Simulation summary

Compound, Space group, System, Functional, Remark, Calculated band gap [eV], measured
InPt4, #87, "(100) surface, 12.5 Å thick", HISS, -, 0.00, -
AlNY3, #221, -, GGA-PBEsol, -, 0.00, -
HKO, #14, -, HSE06 hybrid DFT, -, 5.44, -
Ag3GeMg4, #166, "(11-20) surface, 9.3 Å thick", HSE06 hybrid DFT, -, 0.00, -
Hf2PtSe3Te3, Cm, "sheet, 1 layer", HSE06+D3, "doubtful: the cells may differ in a second way, such as a distortion that only some of them made, so their differences needn't come from the stated change", 0.91, -
SrWGaO5, C2/c, -, HISS, -, 0.00, -
AuGaMg2Se4, #121, "(100) surface, 11.9 Å thick", HSE06 hybrid DFT, -, 2.15, -
Sn2HgBi2, P4/mbm, "(100) surface, 8.6 Å film", HSEsol+SOC, -, 0.00, -
SnGeS2Se2, Cm, "sheet, 2 layers", HSE06+D3, -, 1.02, -
CoPtNi3, R3m, "(11-20) surface, 6.4 Å film", HSE06 hybrid DFT, -, 0.00, -
F2O3Sr2Ti, #129, "(100) surface, 3.8 Å thick", HSE06 hybrid DFT, -, 5.52, "bulk F2O3Sr2Ti (P4/nmm): band gap 3.36 eV (powder, 295 K, diffuse reflectance)"
CuGeHf2, -, "slab model of the (010) surface, thickness ≈ 8 Å, indices referred to the ordered cell, Ni substituted for the outermost Cu", r2SCAN meta-GGA, -, 0.00, -